Computed values

crystal; space group; case; method; remark; result; measured
monoclinic Al4Ni3; C2/m; uniaxially strained by -0.5% along [010]; MEAM (force field); doubtful: it relaxed to a cell whose proportions differ from the given one's by over 8%; volume 14 Å³/atom; -
hexagonal InN; P-6m2; -; PBE; -; volume 14 Å³/atom; InN (P63mc): volume 15.39 Å³/atom (diffraction)
trigonal CdHgTe2; P3m1; P3m1-type order, 25% pairs of dissimilar atoms; PBE; -; volume 37 Å³/atom; -
Ag; Fm-3m; -; CHGNet 0.3.0 (machine-learned potential); -; volume 18 Å³/atom; volume 17.05 Å³/atom (293 K, diffraction)
hexagonal AgInSb2; P-6m2; -; MACE-MPA-0 (machine-learned potential); -; formation energy 0.1 eV/atom; -
cubic Fe2Ni; Fm-3m; -; RPBE; -; elastic Debye temperature 162.5 K; Fe2Ni (alloy, Fm-3m): Debye temperature 372.7 K (from elastic constants, from ultrasonic elastic constants at 298 K)
monoclinic Ge2Si2WZr; C2; -; PET-OMat-S (machine-learned potential); -; bulk modulus 148 GPa; -
LaInSc2O6; R3; -; PBEsol; doubtful; hole mass (harmonic mean over directions) 2.886 m_e; -
tetragonal HfN2Nb; P4/mmm; +2% strain along the [100] axis, no transverse cell relaxation; PBEsol; doubtful; energy relative to the unstrained cell 6.062 meV/atom; -
L12-ordered Fe3Pd; -; spin-unpolarized; SCAN; -; volume 11 Å³/atom; Fe3Pd (Pm-3m): volume 13.91 Å³/atom (diffraction)
alpha-Sn; Fd-3m; uniaxially strained by +1.6% along [001]; PBEsol; -; lowest optical phonon at the zone centre (negative if imaginary) 181.3 cm⁻¹; -
tetragonal AgNaSe; P4/nmm; -; r2SCAN; -; volume 23 Å³/atom; -
Al2Mn; Fm-3m; -; PBEsol; -; bulk modulus 82 GPa; -
orthorhombic LiNiO2; Imma; -; PET-OMat-S (machine-learned potential); -; energy relative to the R-3m order 15.18 meV/atom; -
monoclinic Co2O8TeW; P2; -; SevenNet-l3i5 (machine-learned potential); without LO-TO splitting; highest zone-center phonon 776 cm-1; -
monoclinic NbO4Y; P21; biaxial ε_∥ = -1%, (001) plane; HSE06@PBE; -; calculated smallest direct gap 4.938 eV; unstrained NbO4Y (C2/c): optical gap 4.3 eV (luminescence excitation spectrum)